Simulation summary

crystal & space group & method & result & experiment \\
\hline
ordered Hf0.75Ti0.25O2 & P-1 & HSE06, on the structure from r2SCAN, of the electrons alone, at long wavelengths & birefringence at the HSE06 level 0.090; HSE06 refractive index 2.159 & - \\
B11 ZrAg & P4/nmm & phonons alone in r2SCAN, at 300 K & electron mean free path λ at 300 K (r2SCAN, with any SOC correction) 8.7 nm; ρph(300 K) from r2SCAN with any SOC correction 16.09 uOhm cm & - \\
Li2Sr2Ge3 & Cmcm & PBEsol & magnetic moment 0.00 μB/atom & - \\
Pb3ZnTa2O9 & Cm & r²SCAN & volume 13.8 A^3/atom & - \\
Pr3SbTe2 & Immm & r2SCAN+rVV10 & bulk elastic modulus 62 GPa & - \\
Zr3TaC4 & Pm-3m & r²SCAN & resistivity ρ at 300 K 20.4 uOhm cm & - \\
LiAlSe2 & Pna21 & an optimally tuned hybrid with spin-orbit coupling & computed electronic band gap 5.09 eV & band gap 3.6 eV (powder, optical band gap) \\
Sr2Pb2CuFeO6 & Pnc2 & r2SCAN+U & enthalpy of formation -1.94 eV atom⁻¹ & - \\
TiO2-II & - & HSE06 & computed minimum direct band gap 4.25 eV & TiO2 (anatase, I41/amd): smallest direct gap 3.5 eV \\
Fe5Ge & P-3m1 & r2SCAN+DMFT at 600 K with a fixed double counting & relative change in resistivity for a tenfold reduction in the assumed scattering rate 6 %; paramagnetic PF (DMFT, 600 K) 0.0 μW/(cm K²); κel (DMFT, PM phase, T = 600 K) 10.8 W/(m·K) & - \\
Hg2In5Te2 & Cmce & r2SCAN+rVV10 & magnetic moment 0.00 μB/atom & - \\
MnAl2O4 spinel & Fd-3m & Boltzmann equation in r2SCAN+U & coherence fraction κC/κL at 300 K (r2SCAN+U, BTE) 3.65 %; mean fractional linewidth ⟨Γ/ω⟩ at T = 300 K from the r2SCAN+U phonon Boltzmann equation 1.09 % & - \\
Hf3Si2 & P4/mbm & optB86b-vdW & crystal density 11.01 g cm⁻³; energy relative to competing phases -23 meV per atom; Fermi-level density of states 0.72 per eV per atom & density 10.92 g/cm³ (U3Si2 type) \\
Föppl-structure Li2O2 & - & r²SCAN & high-frequency dielectric constant ε∞ 2.88; frequency of the lowest Γ-point optical mode 136 cm^-1; maximum phonon frequency ω_max at Γ (with NAC) 835 cm^-1 & - \\
Ni9SiSb2 & P4/mmm & r²SCAN & bulk elastic modulus 201 GPa & - \\
Ni4Zn3Si & Im-3m & r²SCAN & computed electronic band gap 0.00 eV & - \\
Pd2Ga & Pnma & r²SCAN & phonon-limited electrical resistivity at 300 K in the lowest-resistivity direction 12.87 uOhm cm & - \\
AgInTeS & I212121 & r²SCAN & crystal density 5.48 g cm⁻³; energy relative to competing phases 31 meV per atom; cohesive energy of the solid 3.07 eV atom⁻¹ & - \\
Sc2AlSi2 & P4/mbm & r²SCAN & enthalpy of formation -0.74 eV atom⁻¹ & - \\
Ca2PbGeN4 & Pmn21 & HSE06 & computed electronic band gap 1.36 eV & - \\
ordered Hg0.2Cd0.8Te & R3m & AMSET without the carriers' screening of phonons (r2SCAN's bands fitted to HSE06's, with spin-orbit coupling) & Fröhlich scattering fraction for electrons in the impurity-free crystal at 300 K 97 %; AMSET n-type PF_best/PF_worst at 300 K and the optimal doping for the best axis 1.4; (S²σ)_max along the best-performing axis (n-type, T = 300 K, AMSET) 3.5 μW/(cm K²); AMSET n-type conductivity at 300 K for n = 10¹⁹ cm⁻³ 614 S/cm; AMSET carrier mobility at an n-type doping level of 10¹⁹ cm⁻³ and T = 300 K 383 cm²/(V s) & - \\
Sr4SnN4 & P-1 & derived from AMSET without the carriers' screening of phonons (r2SCAN's bands fitted to HSE06's, with spin-orbit coupling), and from the phonons' Boltzmann equation (r2SCAN+U) & p-type zT_max at 600 K with κ_lat extrapolated from 300 K 0.1084 & - \\
MgCo2Mn2O8 & Imm2 & r2SCAN+U & magnetic moment 0.00 μB/atom & - \\
Y2Te5 & Cmcm & r2SCAN+D4 & four-phonon scattering rate of heat-carrying phonons normalized to their total rate at 300 K (Boltzmann equation, r2SCAN functional) 11.0 %; κ-weighted median phonon MFP (r2SCAN, BTE, 300 K) 8.6 nm & - \\